Simulation summary

We ran PBE+U on tetragonal EuCr<sub>4</sub>Tl<sub>8</sub> (I4/mmm) and found that its a-axis length is 10.45 Å and its cell parameter along the c axis is 5.927 Å. We ran PET-OMat-S (machine-learned potential) on trigonal PdNi<sub>2</sub> (P-3m1) and found that its incompressibility is 187 GPa. We ran SevenNet-l3i5 (machine-learned potential) on orthorhombic Sn<sub>8</sub>S<sub>2</sub>Se<sub>3</sub>Te<sub>3</sub> (Pmm2) and found that its cell volume per atom is 29.4 Å³/atom. We ran PBE on tetragonal CdSnSSe (P4/mmm) and found that its cell volume per atom is 24.2 Å³/atom. When trigonal ScInN<sub>2</sub> (P3m1) (ε<sub>biax</sub> = +3.6% in the (0001) plane, all other strains zero) is calculated with PBE (remark: doubtful), the ε(0) is 15.3. When a two-dimensional (2D) nanosheet of HfSeTe is calculated with PBE, the lowest optical phonon frequency at Γ (imaginary shown as negative) is 90.24 cm^-1. We ran PBEsol on Cr2WMoN4 (Pmm2) and found that its a-axis length is 2.797 Å, its b lattice parameter is 5.422 Å, its cell parameter along the c axis is 4.778 Å, its mass per unit volume is 10.08 g/cm3, its average nearest-neighbor distance is 2.069 Å and its d<sub>min</sub>(N–first shell) is 2.054 Å. When α-NaS (external pressure of 2 GPa) is calculated with PET-OMAD-S (machine-learned potential) (remark: without LO-TO splitting), the highest-frequency Γ mode without LO–TO splitting is 473 cm^-1. In the lab, NaS (P63/mmc) at ambient pressure shows a highest zone-centre phonon of 450 cm⁻¹ (powder, Raman). When rhombohedral ZnHgTe<sub>2</sub> (R3m) (ε<sub>biax</sub> = +2% in the (0001) plane, all other strains zero) is calculated with Stillinger-Weber (force field), the lowest optical phonon frequency at Γ (imaginary shown as negative) is 45.13 cm^-1. We ran PET-OMat-S (machine-learned potential) on AgAlSSe (Cc) and found that its lowest optical phonon frequency at Γ (imaginary shown as negative) is 33.34 cm^-1. When orthorhombic Mo<sub>5</sub>Cr<sub>2</sub> (Fmmm) is calculated with PBEsol, the density of states within about 0.2 eV of the Fermi energy is 0.741 states/eV per atom. When orthorhombic MgCd<sub>2</sub>Te<sub>3</sub> (Cmc2<sub>1</sub>) is calculated with PET-OMat-S (machine-learned potential), the cell volume per atom is 35.7 Å³/atom. We ran PBEsol on rutile-type RhO<sub>2</sub> and found that its formation energy per atom is -0.89 eV atom⁻¹. Experiment gives RhO2 (P42/mnm) a formation enthalpy of -245 kJ/mol (extrapolated from measurements at 850 to 1,050 K, at 298 K, from a solid-state electrochemical cell's emf). When hexagonal TaAlCo<sub>6</sub> (P-6m2) is calculated with r2SCAN, the density of states within about 0.2 eV of the Fermi energy is 1.038 states/eV per atom, the DOS spin polarization near E<sub>F</sub> is -69.75 % and the maximum site-projected spin moment is 1.340 μ_B. When trigonal Ir<sub>3</sub>Co<sub>7</sub> (P3m1) is calculated with r2SCAN, the total magnetic moment per atom is 1.38 μ_B/atom. We ran PBE0 on trigonal Al<sub>2</sub>NP (P3m1) (external pressure of 10 GPa) and found that its calculated band gap is 1.18 eV. We ran HSE06 on a two-dimensional (2D) nanosheet of BN (biaxially strained in plane by +1.5%) and found that its VBM depth below vacuum is 6.68 eV. When monoclinic SnSi<sub>2</sub>O<sub>6</sub> (C2) (ε<sub>biax</sub> = +2.4% in the (010) plane) is calculated with PBE, the cell volume per atom is 15.5 Å³/atom. When CuAu-I GaAlAs<sub>2</sub> is calculated with PBE, the calculated lowest direct band-gap energy E<sub>dir</sub> is 1.073 eV. We ran PBEsol+SOC on rocksalt SrSe and found that its calculated lowest direct band-gap energy E<sub>dir</sub> is 2.574 eV. Experimentally, it has a smallest direct gap of 4.47 eV (NaCl structure, 2 K, at X). We ran LDA (VWN) on orthorhombic CrSBr (Pmmn) (spin-unpolarized) and found that its calculated band gap is 0.00 eV. Measurements on CrSBr (FeOCl-type layered, Pmmn) find a band gap of 1.54 eV (scanning tunnelling spectroscopy). We ran PBE+SOC on bcc Sb (remark: doubtful) and found that its Fermi velocity averaged over the Fermi surface is 13.71 10⁵ m/s and its ΔE relative to Pm-3m is 148.8 meV/atom. When cubic AuGa<sub>2</sub> (Fm-3m) is calculated with LDA, the elastic stiffness constant C<sub>44</sub> is 24.08 GPa, the Poisson's ratio ν<sub>H</sub> in the Hill approximation is 0.416, the longitudinal wave speed c<sub>L</sub> in a polycrystal is 3.430 km/s, the aggregate shear-wave velocity V<sub>S</sub> is 1.300 km/s and the Debye temperature Θ<sub>D</sub> from the average sound velocity is 166.2 K. Measurements on it find a Debye temperature of 192 K (CaF2 type, calorimetric, from 1.4-4.2 K heat capacity, low-temperature calorimetry). We ran PBEsol on trigonal MgZnO<sub>2</sub> (P3m1) (ε<sub>biax</sub> = -1.5% in the (0001) plane) and found that its ε(0) is 7.4.